trigonal SrMg₂I₆ [P-31m]
functional: HSE06
computed smallest direct band-gap energy Eg,dir: 4.26 eV

triclinic K₅NaLiAl₃Ge₂O₁₂ [P1]
functional: HSE06
computed smallest direct band-gap energy Eg,dir: 4.84 eV
computed electronic band gap Eg with SOC included: 4.84 eV

monoclinic NbV₂O₆ [Pc]
functional: r2SCAN+U
computed smallest direct band-gap energy Eg,dir: 0.38 eV

trigonal SnSb₂I₂ [P-3m1]
functional: HSE06
computed smallest direct band-gap energy Eg,dir: 1.02 eV

orthorhombic KCuZnTiS₄ [Ama2]
functional: HSE06
computed smallest direct band-gap energy Eg,dir: 2.87 eV

hexagonal CuInMo₃O₈ [P6₃mc]
functional: HSE06
computed smallest direct band-gap energy Eg,dir: 1.82 eV
computed electronic band gap Eg with SOC included: 1.77 eV

monoclinic RbAlSe₂ [C2/c]
functional: HSE06
computed smallest direct band-gap energy Eg,dir: 3.71 eV

Sr3Mg2As2Te2 [R-3m]
functional: HSE06
computed smallest direct band-gap energy Eg,dir: 2.53 eV
computed electronic band gap Eg with SOC included: 1.81 eV

Ba2CaTeO6 [Fm-3m]
functional: HSE06
computed smallest direct band-gap energy Eg,dir: 5.35 eV
computed electronic band gap Eg with SOC included: 5.35 eV
ρ_calc: 6.03 g cm⁻³
decomposition energy ΔEd (compound minus competing phases): -76 meV atom⁻¹
measured: density 6.04 g/cm³ (perovskite-type, X-ray density)

Ca9Sc2O12 [C2/m]
functional: HSE06
computed smallest direct band-gap energy Eg,dir: 5.33 eV
ρ_calc: 3.38 g cm⁻³
decomposition energy ΔEd (compound minus competing phases): 35 meV atom⁻¹

Cu2HgO4 [I41/a]
functional: HSE06
computed smallest direct band-gap energy Eg,dir: 1.61 eV

cubic Bi₃Ga₅O₁₂ [Ia-3d]
functional: HSE06
computed smallest direct band-gap energy Eg,dir: 4.56 eV
computed electronic band gap Eg with SOC included: 3.78 eV

rocksaline MgWN₂
functional: HSE06
computed smallest direct band-gap energy Eg,dir: 2.40 eV
computed electronic band gap Eg with SOC included: 1.58 eV

Li3TaO4 [P2/c]
functional: HSE06
computed smallest direct band-gap energy Eg,dir: 6.24 eV
ρ_calc: 5.91 g cm⁻³
decomposition energy ΔEd (compound minus competing phases): -19 meV atom⁻¹
measured: Li3TaO4 (alloy, Fm-3m): smallest direct gap 4.95 eV (diffuse reflectance)

orthorhombic Na₂YF₅ [Cmcm]
functional: HSE06
computed smallest direct band-gap energy Eg,dir: 8.67 eV
computed electronic band gap Eg with SOC included: 8.62 eV

Zr2Si2Te4Se3 [P-1]
functional: r2SCAN+rVV10
computed smallest direct band-gap energy Eg,dir: 0.16 eV